Calculated properties

v2-sregTM predicts that a slab model of the (110) surface of IrMnTi4 (thickness ≈ 8 Å, Pt substituted for the outermost Ir) has a density of states within about 0.2 eV of the Fermi level of 0.945 states/eV per atom.
Measurements on undoped LiO (P63/mmc) find an optical gap of 3.0 eV (powder, 295 K, UV/Vis diffuse reflectance). RS-DDH predicts that substitutional Mg on the Li site in monoclinic dilithium peroxide (LiO) in C2/m, no. 12 (12.5% Mg substitution) has a calculated widest gap near the Fermi level of 4.893 eV, a calculated gap between filled and empty levels of 4.893 eV, a net spin moment of the cell of 1 μB and a largest spin moment on one atom of 0.516 μB.
r²SCAN predicts that monoclinic CuAuK4P2 in C2/m, no. 12 has an elastic Debye temperature of 208.2 K.
MACE-MPA-0 (machine-learned potential) predicts that the (10-11) surface plane of rhombohedral Bi4AuPd2 in R-3m, no. 166 (thickness t = 11.8 Å) has a surface energy of 0.42 J/m².
r2SCAN+D3(BJ)-ATM predicts that substitutional Bi on the Se site (next to 3 Cu and 1 Ge) in orthorhombic copper germanium selenide (1 out of 15) has a substitution energy of 1.82 eV.
vdW-DF-cx predicts that the (110) surface of Hf3Se in Cmcm (10.1 Å film) has a calculated band gap of 0.00 eV.
PBEsol+DMFT predicts that the (100) surface plane of monoclinic MnCoS3 in P2_1/m, no. 11 (thickness t = 22.6 Å) has a largest lasting moment of a d shell in the paramagnet of 3.030 μB and a largest instantaneous moment of a d shell of 3.306 μB.
HSE06 predicts that a neutral Se interstitial in Be2CdZn2Se5 in R3m (40-atom cell, from the pure elements) (remark: doubtful: it includes the strain energy of another functional's geometry) has a defect formation energy of 1.90 eV.
PBEsol predicts that the (100) surface plane of orthorhombic HgCdOSe in Pca2_1, no. 29 (thickness t = 13.4 Å) has an electron affinity of 5.14 eV.
DD-RSH-CAM gives a neutral F interstitial in Na3GaF6 in R-3 (30-atom cell) a calculated gap between filled and empty levels of 9.899 eV, a net spin moment of the cell of 1 μB and a largest spin moment on one atom of 0.846 μB.
r²SCAN gives tetragonal In2Rh3Ti in P4/mmm, no. 123 an elastic constant C33 of 209.9 GPa, an elastic constant C44 of 80.91 GPa, a Poisson's ratio (Hill average) of 0.338, a longitudinal speed of sound in a polycrystal of 5.088 km/s, a transverse speed of sound in a polycrystal of 2.517 km/s and an elastic Debye temperature of 334.1 K.
PBEsol+SOC predicts that a neutral Pd-on-Hf antisite in HfPd6In in P4/mmm (32-atom cell) has a density of states within about 0.4 eV of the Fermi level of 0.707 states/eV per atom.
r²SCAN gives Al substituting for Zn (site 3 of 4) in Hg3Zn5Te8 in Cm (1 in 10) a lattice constant a of 15.38 Å, a lattice constant b of 8.917 Å, a lattice constant c of 7.756 Å, a mean distance from the doped site to its 4 nearest neighbours of 2.648 Å and a change in volume per atom of 1.213 %.
HISS gives the (100) surface of YNiGe3 in Cmmm (8.1 Å film) a work function of 4.40 eV.
PBEsol predicts that the (10-10) surface of Mg6La2Ge3 in P-62m (21.3 Å film) has a density of states within about 0.2 eV of the Fermi level of 0.327 states/eV per atom.
HISS predicts that a two-dimensional crystal of monoclinic TiZr2HfS8 in Pm, no. 6 (1L) has an electron affinity of 5.30 eV.
MACE-MPA-0 (machine-learned potential) predicts that FeIr2Rh in Pmm2 (remark: not the ground state) has a volume of 13.9 Å³ per atom.
HSE06 predicts that the (001) surface plane of orthorhombic AuCaSr2 in Pnma, no. 62 (thickness t = 10.7 Å) has a work function of 2.54 eV.
WC gives a slab model of the (100) surface of SnZr2 (thickness ≈ 8 Å, Al substituted for the outermost Sn) a work function of 3.61 eV.
r²SCAN predicts that a neutral O interstitial in BaSrCoWO6 in F-43m (40-atom cell, from the pure elements) (remark: not the ground state; doubtful: the cells may be in different spin or electronic states, so their differences needn't come from the stated change) has a defect formation energy of 0.60 eV.
r²SCAN predicts that tetragonal AlGa4Fe in I4/mcm, no. 140 has a volume of 15.7 Å³ per atom.
LDA gives Hg2MgZnSe4 in I-4 (remark: doubtful: the gap is so narrow that the bands may be inverted) a hole mass (harmonic mean over directions) of 0.102 m_e.
MACE-MPA-0 (machine-learned potential) predicts that monoclinic GaCo2Y2 in C2/c, no. 15 has a bulk modulus of 86 GPa.
TM gives substitutional Zr on the La site in cubic Al4ScLa in F-43m, no. 216 (25% Zr substitution) a density of states within about 0.4 eV of the Fermi level of 0.564 states/eV per atom.
r2SCAN+SOC predicts that the (0001) surface plane of hexagonal InCa3N3 in P6_3/m, no. 176 (thickness t = 12.5 Å) has a surface energy of 0.63 J/m².
r²SCAN gives substitutional As on the Se site (site 7 of 7) in rhombohedral Zn4Mg3Se7 in R3m, no. 160 (1 out of 21) a substitution energy of 3.06 eV.
PBEsol predicts that substitutional Pb on the Ga site (4-fold site) in orthorhombic Ga3ZnAu4Ba2 in C222, no. 21 (1 out of 9) has a density of states within about 0.4 eV of the Fermi level of 0.511 states/eV per atom.
HISS predicts that orthorhombic GaNiV4 in Cmmm, no. 65 has a calculated band gap of 0.00 eV.
MACE-MPA-0 (machine-learned potential) predicts that a neutral Te-on-S antisite (site 3 of 3) in Mo3ReS6Te2 in Pmm2 (24-atom cell, from the pure elements) (remark: doubtful: it includes the strain energy of another functional's geometry) has a defect formation energy of 1.23 eV.
PET-OMat-S (machine-learned potential) predicts that substitutional Au on the Ni site in trigonal CuNiBa6 in P-31c, no. 163 (1 out of 4) has a substitution energy of -1.62 eV.
r²SCAN gives substitutional Co on the Sc site in trigonal discandium carbide (Sc2C) in P-3m1, no. 164 (1 out of 18) a density of states within about 0.4 eV of the Fermi level of 0.691 states/eV per atom.
r²SCAN predicts that a neutral P vacancy (site 4 of 4) in InAl2BP4 in Pm (32-atom cell, from the pure elements) has a defect formation energy of 2.03 eV.